Compound, Space group, Case, measured, Functional, Volume [Å³ per atom]
anatase-type SnO2, "I41/amd, No. 141", -, SnO2 (P42/mnm): volume = 11.91 Å³/atom (diffraction), PBEsol, 13.8
CdCaO2, "P4/nmm, No. 129", 4 + 4 superlattice, -, r²SCAN, 13.4